Calculated properties

Co3Ni2O8 (C2/m) | DFT (r2SCAN) | lattice constant a 9.060 Å | lattice constant b 5.561 Å | lattice constant c 4.785 Å
Ir$_{2}$NiGa (Fm$\bar{3}$m), Pt dopant on an Ir site (Pt$_\text{Ir}$), 1 in 16 | DFT (r2SCAN) | lattice constant a 5.962 Å | mean distance from the doped site to its 8 nearest neighbours 2.592 Å | change in volume per atom 0.249 %
Cu$_{2}$ZnGeSe$_{4}$ (Fmm2) | DFT (r2SCAN) | lattice constant a 7.891 Å | lattice constant b 7.899 Å | lattice constant c 11.19 Å | density 5.535 g/cm³ | mean distance to the nearest neighbour 2.406 Å | mean distance from Cu to its 4 nearest neighbours 2.393 Å; vs experimental value: Cu2ZnGeSe4 (tetragonal): density = 5.54 g/cm³ (calculated from lattice parameters)
ScAg$_{2}$In (Fm$\bar{3}$m) | DFT (r2SCAN) | lattice constant a 6.740 Å; vs experimental value: a = 6.72 Å (diffraction)
LaMn$_{2}$GeSi (I4mm), Mo dopant on a Mn site (Mo$_\text{Mn}$), 1 in 10 | DFT (r2SCAN) | lattice constant a 4.207 Å | lattice constant c 10.96 Å | mean distance from the doped site to its 4 nearest neighbours 2.533 Å | change in volume per atom 7.641 %
ordered Sn$_{0.75}$Ge$_{0.25}$Se (Pm), Bi dopant on a Se site (Bi$_\text{Se}$) (site 1 of 4), 1 in 16 | r²SCAN+rVV10 | lattice constant a 4.561 Å | lattice constant b 4.049 Å | lattice constant c 11.50 Å | mean distance from the doped site to its 3 nearest neighbours 2.909 Å | change in volume per atom 0.992 %
WAs$_{2}$ (C2/m), Ta dopant on a W site (Ta$_\text{W}$), 8.33% Ta | DFT (r2SCAN) | lattice constant a 9.100 Å | lattice constant b 3.360 Å | lattice constant c 7.705 Å | mean distance from the doped site to its 11 nearest neighbours 2.826 Å | change in volume per atom 0.543 %
Co$_{3}$Pt$_{3}$Cu (R3m), Fe dopant on a Co site (Fe$_\text{Co}$) (site 1 of 3), 16.7% Fe | DFT (r2SCAN) | lattice constant a 2.674 Å | lattice constant c 45.40 Å | mean distance from the doped site to its 12 nearest neighbours 2.641 Å | change in volume per atom 0.547 %
Pt$_{2}$NiAl$_{3}$ (P$\bar{4}$m2) | DFT (r2SCAN) | lattice constant a 4.068 Å | lattice constant c 5.970 Å
BaSrMnO$_{4}$ (I4mm), La dopant on a Sr site (La$_\text{Sr}$), 1 in 4 | DFT (r2SCAN) | lattice constant a 3.895 Å | lattice constant c 12.80 Å | mean distance from the doped site to its 9 nearest neighbours 2.612 Å | change in volume per atom 1.159 %
rock-salt MnN (Fm-3m) | DFT (r2SCAN) (remark: not the ground state) | lattice constant a 4.196 Å
YMnVSi$_{2}$ (I$\bar{4}$m2) | DFT (r2SCAN) (remark: doubtful) | lattice constant a 3.959 Å | lattice constant c 10.74 Å
HfZrBi (Pnma) | DFT (r2SCAN) | lattice constant a 7.525 Å | lattice constant b 3.944 Å | lattice constant c 9.501 Å | density 11.28 g/cm³ | mean distance to the nearest neighbour 2.985 Å | shortest distance between two atoms 2.951 Å
ordered In$_{0.5}$Ga$_{0.25}$Al$_{0.25}$As (P3m1), Zn dopant on an Al site (Zn$_\text{Al}$), 1 in 4 | DFT (r2SCAN) | lattice constant a 4.136 Å | lattice constant c 13.77 Å | mean distance from the doped site to its 4 nearest neighbours 2.485 Å | change in volume per atom -0.374 %
GeHfBr$_{6}$ (C2/m) | r²SCAN+rVV10 | lattice constant a 6.676 Å | lattice constant b 11.51 Å | lattice constant c 6.649 Å | density 4.994 g/cm³ | mean distance to the nearest neighbour 2.623 Å | mean distance from Ge to its 6 nearest neighbours 2.776 Å
CaNiF$_{6}$ (R$\bar{3}$), Cl dopant on a F site (Cl$_\text{F}$), 1 in 24 | hybrid DFT (HSE06) | lattice constant a 5.290 Å | lattice constant c 13.96 Å | mean distance from the doped site to its nearest neighbour 2.126 Å | change in volume per atom 2.650 %
Ba$_{2}$ZnO$_{3}$ (C2/c), Mn dopant on a Zn site (Mn$_\text{Zn}$), 1 in 4 | hybrid DFT (HSE06) | lattice constant a 5.902 Å | lattice constant b 11.40 Å | lattice constant c 12.55 Å | mean distance from the doped site to its 4 nearest neighbours 2.028 Å | change in volume per atom 0.718 %
NaP$_{2}$SbS$_{6}$ (P2$_{1}$), Se dopant on a S site (Se$_\text{S}$) (site 5 of 6), 1 in 24 | DFT (r2SCAN) | lattice constant a 6.587 Å | lattice constant b 7.700 Å | lattice constant c 9.447 Å | mean distance from the doped site to its nearest neighbour 2.220 Å | change in volume per atom 0.837 %
MgLa2YO (P4/mmm), F substituting for O, 1 in 6 | DFT (r2SCAN) | lattice constant a 5.214 Å | lattice constant c 4.730 Å | mean distance from the doped site to its 6 nearest neighbours 2.607 Å | change in volume per atom 0.714 %
Rh3Ni (I4/mmm) | DFT-PBEsol | lattice constant a 3.708 Å | lattice constant c 7.451 Å | density 11.91 g/cm³ | mean distance to the nearest neighbour 2.622 Å | shortest distance between two atoms 2.622 Å
MgZn$_{2}$O$_{3}$ (Cc) | DFT (r2SCAN) | lattice constant a 5.576 Å | lattice constant b 9.649 Å | lattice constant c 5.587 Å
gamma-InSe (R3m), Nb dopant on an In site (Nb$_\text{In}$) (site 2 of 2), 1 in 14 | r²SCAN+D3(BJ) | lattice constant a 4.025 Å | lattice constant c 25.09 Å | mean distance from the doped site to its 4 nearest neighbours 2.613 Å | change in volume per atom -0.737 %
chalcopyrite CdSiAs$_{2}$ (I$\bar{4}$2d), Mo dopant on a Cd site (Mo$_\text{Cd}$), 10% Mo | DFT (r2SCAN) | lattice constant a 5.865 Å | lattice constant c 11.06 Å | mean distance from the doped site to its 4 nearest neighbours 2.458 Å | change in volume per atom -0.770 %
Si (P2$_{1}$/m), P on a lattice site (P$_\text{Si}$) (site 6 of 9), 1 in 36 | DFT (r2SCAN) | lattice constant a 6.597 Å | lattice constant b 3.871 Å | lattice constant c 14.69 Å | mean distance from the doped site to its 4 nearest neighbours 2.348 Å | change in volume per atom -0.557 %
Gd$_{2}$Au$_{2}$Sn (P4/mbm) | DFT-PBEsol | lattice constant a 7.865 Å | lattice constant c 3.765 Å
KNaCdSnS$_{4}$ (I$\bar{4}$), Au dopant on a Cd site (Au$_\text{Cd}$), 1 in 4 | DFT (r2SCAN) | lattice constant a 7.011 Å | lattice constant c 8.555 Å | mean distance from the doped site to its 4 nearest neighbours 2.466 Å | change in volume per atom -1.833 %
NiAu$_{2}$CuSn$_{2}$ (Immm) | DFT (r2SCAN) | lattice constant a 3.961 Å | lattice constant b 4.191 Å | lattice constant c 12.75 Å | density 11.83 g/cm³ | mean distance to the nearest neighbour 2.678 Å | shortest distance between two atoms 2.625 Å
Zn$_{6}$STe$_{5}$ (Pm), Al dopant on a Zn site (Al$_\text{Zn}$) (site 5 of 6), 1 in 12 | DFT (r2SCAN) | lattice constant a 7.349 Å | lattice constant b 4.303 Å | lattice constant c 10.38 Å | mean distance from the doped site to its 4 nearest neighbours 2.651 Å | change in volume per atom 1.520 %
Sr$_{2}$CaRuO$_{6}$ (P2$_{1}$/c), Ir dopant on a Ru site (Ir$_\text{Ru}$), 1 in 4 | DFT (r2SCAN) | lattice constant a 5.740 Å | lattice constant b 5.841 Å | lattice constant c 9.941 Å | mean distance from the doped site to its 6 nearest neighbours 1.923 Å | change in volume per atom 0.289 %
Pb$_{7}$Se$_{4}$Te$_{3}$ (Immm) | DFT (r2SCAN) | lattice constant a 4.467 Å | lattice constant b 6.357 Å | lattice constant c 31.34 Å
Co$_{2}$Pd$_{3}$Ni$_{2}$ (R3m) | DFT-PBEsol | lattice constant a 2.620 Å | lattice constant c 43.91 Å
BaZrF$_{6}$ (Cmme) | DFT-PBEsol | lattice constant a 7.608 Å | lattice constant b 11.35 Å | lattice constant c 5.492 Å; vs experimental value: a = 7.681, b = 11.357, c = 5.511 Å (293 K, X-ray diffraction, on the paper's own axes)